| crystal | space group | case | method | volume [Å³/atom] | experiment |
|---|---|---|---|---|---|
| B31 NiSi | - | under biaxial strain of +4.5% in the (001) plane | DFT-PBEsol | 12.3 | unstrained NiSi (Pnma): volume 12.15 Å³/atom (diffraction) |
| Zn3Ru | P63/mmc | - | DFT (LDA) | 12.8 | Zn3Ru (I4/mmm): volume 13.80 Å³/atom (293 K, diffraction) |
| trigonal WZrS2Se2 | P3m1 | under biaxial strain of -0.8% in the (0001) plane | r2SCAN+rVV10 | 21.2 | - |
| tetragonal Ti3Zn2Si (titanium zinc silicide) | P4/mmm | - | vdW-DF3-opt2 | 14.7 | - |
| tetragonal Ti4Ag intermetallic | I4/mmm | - | DFT-HSE06 | 17.3 | - |
| φ-AgIn2 | - | under biaxial strain of -1.5% in the (110) plane | DFT-PBEsol | 21.6 | unstrained AgIn2 (I4/mcm): volume 22.17 Å³/atom (diffraction) |
| Ti6InGa | P-6m2 | - | SCAN+rVV10 | 16.9 | - |
| cubic ZrAgCu4 intermetallic | F-43m | - | MACE-MPA-0 (machine-learned potential) | 14.4 | - |
| 1T-TiSe2 | - | - | rVV10 | 22.4 | volume 21.80 Å³/atom (diffraction) |
| orthorhombic YPd intermetallic | Cmcm | uniaxial [010] strain of -2.4% | DFT-HSE06 | 22.3 | - |
| half-Heusler TiNiGe | F-43m | - | DFT (LDA) | 14.2 | - |
| Ti4Zr | I4/m | - | DFT-PBEsol | 17.8 | - |
| monoclinic Ga2Al4N3As3 | Cm | uniaxial [100] strain of -0.8% | DFT (LDA) | 15.6 | - |
| Cd2GeSiP4 | I-4 | at 3 GPa | HISS | 20.8 | - |
| orthorhombic Ra2Fe4AsP3 | Amm2 | - | PET-MAD-S 1.6 (machine-learned potential) | 19.5 | - |
| SnGe3C2 | P3m1 | -0.8% biaxial strain in the (0001) plane | DFT-PBEsol | 16.6 | - |
| tetragonal Cu2MgI4 (copper magnesium iodide) | I-42m | - | HISS | 33.3 | - |
| orthorhombic Au2HgSiSe2Te2 | Fmm2 | - | DFT (LDA) | 26.8 | - |
| CaZnHf2O6 | Imm2 | - | MACE-MPA-0 (machine-learned potential) | 12.5 | - |
| orthorhombic BaPdZn2Ga intermetallic | Imm2 | 2 GPa | MACE-MPA-0 (machine-learned potential) | 21.5 | - |
| orthorhombic InAlPAs | Pmm2 | uniaxial [001] strain of +0.75% | GFN1-xTB (tight binding) | 24.2 | - |
| cubic Ba2SnBiO6 (barium tin bismuth oxide) | Fm-3m | - | vdW-DF-cx | 15.9 | - |
| rhombohedral NaLuS2 (sodium lutetium sulfide) | R-3m | under biaxial strain of -1.5% in the (0001) plane | OFR2 | 20.5 | unstrained NaLuS2 (R-3m): volume 21.69 Å³/atom (300 K, diffraction) |
| Nb2VAu2 | I4/mmm | - | r2SCAN-L | 17.0 | - |
| monoclinic RbSnInBr4Cl2 | C2 | under biaxial strain of -2.4% in the (001) plane | r2SCAN+D3(BJ) | 35.8 | - |
| monoclinic Ba2BiSbO5 | P21 | - | DFT (LDA) | 17.1 | - |
| La2Rh3Ge | R-3m | - | vdW-DF2 | 21.3 | - |
| orthorhombic Na2O (sodium oxide) | Pnma | - | DFT-PBEsol | 13.1 | Na2O (Fm-3m): volume 14.25 Å³/atom (diffraction) |
| Ta2NbN3 | P63/mmc | - | DFT-r2SCAN | 10.8 | - |
| ZnIn2Se4 | R3m | - | r2SCAN+D4 | 26.2 | ZnIn2Se4 (I-4): volume 26.60 Å³/atom (diffraction) |
| hexagonal KAuI2 (potassium gold iodide) | P63/mmc | - | MS0 | 55.7 | - |
| trigonal LaScNi2Ga2 intermetallic | P-3m1 | - | DFT-r2SCAN | 18.4 | - |